DFT results

| Crystal | Symmetry | Theory | Result | experimental value |
|---|---|---|---|---|
| NbAu2 | P6/mmm | SCAN | lattice parameter along the a axis 4.615 angstrom; c lattice constant 2.731 angstrom | a = 4.63, c = 2.73 Å (diffraction) |
| LuSi | Cmcm | DFT-r2SCAN | lattice parameter along the a axis 4.131 angstrom; b lattice parameter 10.230 angstrom; c lattice constant 3.748 angstrom | a = 4.15, c = 3.75 Å (on the paper's own axes) |